{"compound": "T1-pentamolybdenum trisilicide", "method": "BLYP", "mean atomic volume [Å^3/atom]": 15.0, "measured": "volume = 14.17 Å³/atom (diffraction)"}
{"compound": "La₅Ge₃ (lanthanum germanide)", "space_group": "P6₃/mcm", "method": "PBE0", "spin moment of lanthanum [μ_B]": 0.11}
{"compound": "wurtzite zinc oxide", "space_group": "P6₃mc", "method": "BLYP", "high-frequency relative permittivity": 5.05, "measured": "electronic permittivity = 3.73 (wurtzite, 300 K, square of refractive index)"}
{"compound": "orthorhombic lead bromide", "method": "r²SCAN-L", "mean atomic volume [Å^3/atom]": 31.4, "measured": "volume = 30.32 Å³/atom (diffraction)"}
{"compound": "rock-salt TiN", "space_group": "Fm-3m", "method": "PBE+D3", "net magnetization [μB per atom]": 0.00}
{"compound": "cotunnite-type strontium hydride", "method": "BLYP", "mean atomic volume [Å^3/atom]": 15.5, "measured": "volume = 14.93 Å³/atom (293 K, diffraction)"}
{"compound": "chalcopyrite zinc tin arsenide", "space_group": "I4̄2d", "method": "DFT (r2SCAN)", "longitudinal sound speed c_l [km/s]": 4.48, "speed of sound (shear) [km/s]": 2.55, "θ_Debye [K]": 285, "measured": "transverse speed of sound = 2.49 km/s, Debye temperature = 271 K (chalcopyrite)"}
{"compound": "hexagonal praseodymium(III) oxide", "system": "at the r2SCAN geometry", "method": "LC-ωPBE", "remark": "4f levels left out", "calculated E_g^dir [eV]": 10.96}
{"compound": "β-NaFeO2-type lithium thioindate", "system": "at the r2SCAN geometry", "method": "LC-ωPBE", "calculated E_g^dir [eV]": 8.26, "measured": "band gap = 3.6 eV"}
{"compound": "MnBr₂ (manganese(II) bromide)", "space_group": "P3̄m1", "method": "revPBE", "remark": "it relaxed far from the starting structure", "mean atomic volume [Å^3/atom]": 38.7}
{"compound": "NaLuS₂ (sodium lutetium sulfide)", "space_group": "R3̄m", "method": "r²SCAN+D3", "a-axis lattice constant [angstrom]": 3.863, "c-axis length [angstrom]": 19.610, "measured": "a = 3.885, c = 19.87 Å (α-NaFeO2 type, X-ray diffraction)"}
{"compound": "Ba₂TiGe₂O₈ (barium titanium germanate)", "space_group": "Cmm2", "method": "RPBE", "calculated band-gap energy [eV]": 3.80}
{"compound": "Ca₂CuO₃ (dicalcium cuprate)", "space_group": "Immm", "method": "MS2", "formation energy per atom [eV per atom]": -2.26}
{"compound": "CdI2-type cobalt(II) bromide", "system": "at the r2SCAN geometry", "method": "hybrid DFT (HSE06)", "remark": "on the structure from r²SCAN, of the electrons alone, at long wavelengths", "refractive index (RI)": 1.96, "optical anisotropy Δn": 0.255}
{"compound": "Ba₂HgS₅ (barium mercury sulfide)", "space_group": "Pnma", "method": "r²SCANh", "calculated band-gap energy [eV]": 2.60}
{"compound": "roaldite (tetrairon nitride)", "method": "DFT (r2SCAN)", "formation energy per atom [eV per atom]": -0.05, "measured": "formation enthalpy = -11.1 kJ/mol (γ', 298 K)"}
{"compound": "Dy-211 (BaDy₂CuO₅)", "method": "r²SCAN0", "formation energy per atom [eV per atom]": -3.08}
{"compound": "cubic Y2O3", "space_group": "Ia-3", "method": "r²SCAN+rVV10", "calculated band-gap energy [eV]": 4.61, "measured": "band gap = 5.6 eV (approximate)"}
{"compound": "zircon-type scandium phosphate", "space_group": "I4₁/amd", "method": "PBE0", "a-axis lattice constant [angstrom]": 6.598, "c-axis length [angstrom]": 5.778, "measured": "a = 6.574, c = 5.791 Å (diffraction)"}
{"compound": "TmPO₄ (thulium phosphate)", "space_group": "I4₁/amd", "method": "DFT (PBE)", "bulk modulus [GPa]": 142, "measured": "bulk modulus = 144 GPa (zircon, 300 K, high-pressure XRD)"}
{"compound": "Sc-Sn compound Sc₅Sn₃", "space_group": "P6₃/mcm", "method": "PET-MAD (a learned potential that was trained on r²SCAN), at its own relaxed structure and not DFT's", "mean atomic volume [Å^3/atom]": 23.5, "measured": "volume = 22.85 Å³/atom (diffraction)"}
{"compound": "C14 ScOs₂", "method": "r²SCANh", "net magnetization [μB per atom]": 0.14}
{"compound": "HfGeO4", "space_group": "I41/a", "method": "MS2", "mean atomic volume [Å^3/atom]": 10.3, "measured": "volume = 10.34 Å³/atom (diffraction)"}
{"compound": "wurtzite GaN", "space_group": "P63mc", "method": "PBE0", "remark": "of the electrons alone, at long wavelengths", "refractive index (RI)": 2.26, "optical anisotropy Δn": 0.0309, "measured": "refractive index = 2.29 (wurtzite, at 1240 nm)"}
{"compound": "Ru2VGe", "space_group": "Fm-3m", "method": "DFT (r2SCAN)", "net magnetization [μB per atom]": 0.25}
{"compound": "LiSrBO₃", "space_group": "P2₁/c", "method": "optB86b-vdW", "formation energy per atom [eV per atom]": -2.81}
{"compound": "Heusler Ni₂VSn", "space_group": "Fm3̄m", "method": "optB86b-vdW", "formation energy per atom [eV per atom]": -0.13}
{"compound": "AlCl3", "space_group": "C2/m", "method": "SCAN", "a-axis lattice constant [angstrom]": 5.946, "lattice constant b [angstrom]": 10.298, "c-axis length [angstrom]": 6.301, "lattice angle β [°]": 107.79, "measured": "a = 5.914, b = 10.234, c = 6.148 Å (diffraction structure refinement, on the paper's own axes)"}
{"compound": "L12 CrPt₃", "method": "r²SCANh", "spin moment of chromium [μ_B]": 3.32, "spin moment of platinum [μ_B]": 0.13, "measured": "ordered moment = 2.88 μB (for Cr, polarized neutron diffraction), ordered moment = 0.27 μB (Cu3Au type, for Pt, ordered state)"}
{"compound": "scheelite-type barium tungstate", "method": "PBE0", "remark": "the highest polar mode's", "TO phonon frequency at Γ [cm⁻¹]": 821}
{"compound": "BaHgS₂ (barium mercury sulfide)", "space_group": "Pmc2₁", "method": "vdW-DF-cx", "calculated E_g^dir [eV]": 1.19}
{"compound": "bcc cesium", "method": "HSEsol", "remark": "from a calculation that gave no moduli", "c11 [GPa]": 2.3, "c12 [GPa]": 1.9, "c13 [GPa]": 1.9, "c33 [GPa]": 2.3, "c44 [GPa]": 1.5, "c66 [GPa]": 1.5, "measured": "C11 = 2.47 GPa (bcc, single crystal, 78 K), C12 = 2.06 GPa (cubic, single crystal, 78 K), C44 = 1.48 GPa (bcc, single crystal, 78 K)"}